Computed values

formula; space group; system; functional; remark; result; measured
MoW2O9; Cmmm; -2.25% (001) biaxial strain, out-of-plane dimension fixed; DFT (r2SCAN); -; "average nearest-neighbor distance ⟨dNN⟩ 1.879 angstrom; minimum first-shell distance around O 1.866 angstrom; first-shell O bond distance (max.) 1.902 angstrom"; -
WMoS4; -; sheet, +0.75% biaxial strain in its plane; DFT (r2SCAN); -; calculated band gap 1.63 eV; -
In2PAs; P-4m2; -1% biaxial strain in the (001) plane; DFT (LDA); -; mean atomic volume 25.7 Å³ per atom; -
Ti2ZrBa3O9; P4/mmm; -3.6% (001) biaxial strain; DFT (PBEsol); -; out-of-plane strain ε⊥ for the (001) orientation 2.428 %; -
CdCaAg4La2; P4/mmm; -; MACE-MPA-0 (machine-learned potential); without LO-TO splitting; highest optical phonon frequency at Γ 156 1/cm; -
stannous fluoride; P42/mnm; -; DFT (PBE); -; calculated band gap 2.53 eV; -
PdCoFe2; P4/mmm; -1.5% (001) biaxial strain; vdW-DF-cx; -; magnetic moment per atom 1.90 μ_B/atom; -
Ti4SiN3; P63/mmc; -; PET-OMat-S (machine-learned potential); -; min. optical phonon freq. at Γ (imag. as negative) 72.05 1/cm; -
Fe2CoNi; P4mm; -0.75% uniaxial strain along [100]; EAM (force field); -; "energy difference ΔE with respect to the unstrained lattice 0.253 meV/atom; σ (uniaxial, tension positive) -1.092 GPa"; -
Ba2FeTaO6; P4/mmm; -; DFT (PBE); not the ground state; "lattice parameter a 4.026 angstrom; unit-cell parameter c 8.488 angstrom; mass per unit volume 7.331 g/cm^3; average nearest-neighbor distance ⟨dNN⟩ 2.158 angstrom; minimum first-shell distance around Ta 1.981 angstrom; first-shell Ta bond distance (max.) 2.013 angstrom"; -
GeBi4Te7; P-3m1; -2.25% uniaxial strain along [1-100]; HSE06@PBE; -; calculated minimum direct band gap 0.696 eV; unstrained GeBi4Te7 (P-3m1): band gap 0.21 eV (powder, temperature dependence of resistivity in the intrinsic region)
PbCa2BaSe; P4/mmm; -; MACE-MPA-0 (machine-learned potential); -; K0 25 GPa; -
alpha-tin; Fd-3m; -; GFN1-xTB (tight binding); -; "shear modulus (VRH average) 17.17 GPa; VRH Young's modulus 46.95 GPa; c11 74.70 GPa; c12 50.93 GPa; c44 21.97 GPa; Hill-averaged Poisson ratio 0.367"; "C11 69 GPa (cubic, single crystal), C12 29.3 GPa (gray tin, 300 K), C44 36.2 GPa (gray tin); Sn (I41/amd): shear modulus 18.4 GPa (cast); Sn (tetragonal, I41/amd): Poisson's ratio 0.33 (298 K); Sn (β (tetragonal), I41/amd): Young's modulus 44 GPa"
ZrV4N5; Immm; -; DFT (PBEsol); -; calculated band gap 0.00 eV; -
cubic perovskite yttrium orthoaluminate; Pm-3m; -; HSE06@PBE; -; calculated minimum direct band gap 5.383 eV; -
ordered PbZr0.5Ti0.5O3; P4/mmm; -; DFT (PBE); -; "min. optical phonon freq. at Γ (imag. as negative) -231.9 1/cm; mean electronic dielectric constant ε∞ 7.492; n∞ (orientational average) 2.737"; "PbZr0.5Ti0.5O3 (alloy, P4mm): refractive index 2.54 (film, ellipsometry at 633 nm); PbZr0.5Ti0.5O3 (perovskite, P4mm): electronic permittivity 5.64 (film, spectroscopic ellipsometry)"
EuSr; Cmmm; shear strain of +1.5% between the [010] and [001] directions; DFT (PBEsol); -; "density of states N(E) averaged over approximately EF ± 0.4 eV 2.193 states/eV per atom; largest local spin magnetic moment μ_spin 7.114 Bohr magnetons; energy difference ΔE with respect to the unstrained lattice 0.057 meV/atom; stress in shear 0.030 GPa"; -
NiRu2Pd3Si3; Pm; -; DFT (PBEsol); -; mean atomic volume 13.2 Å³ per atom; -
Ta3Nb4N7; I4/mmm; -; DFT (PBE); -; density of states N(E) averaged over approximately EF ± 0.4 eV 0.459 states/eV per atom; -
gallium phosphide; P63/mmc; -; GFN1-xTB (tight binding); "doubtful: it relaxed to a cell whose proportions differ from the given one's by over 8%; without LO-TO splitting"; highest optical phonon frequency at Γ 387 1/cm; GaP (F-43m): highest zone-centre phonon 366 cm⁻¹ (300 K, infrared reflectivity)
wurtzite zinc telluride; -; -; PBE+D3; -; K0 49 GPa; ZnTe (F-43m): bulk modulus 50 GPa
MoFe2; P63/mmc; -; DFT (PBEsol); doubtful; magnetic moment per atom 0.39 μ_B/atom; -
AuO2; Fmmm; -1.5% biaxial strain in the (001) plane; DFT (LDA); -; mean atomic volume 13.8 Å³ per atom; -
spinel FeRh4CuS8; F-43m; -; DFT (PBEsol); -; "mass per unit volume 5.715 g/cm^3; average nearest-neighbor distance ⟨dNN⟩ 2.267 angstrom; lattice parameter a 9.709 angstrom; mean Rh-site bond distance (CN = 6) 2.350 angstrom"; -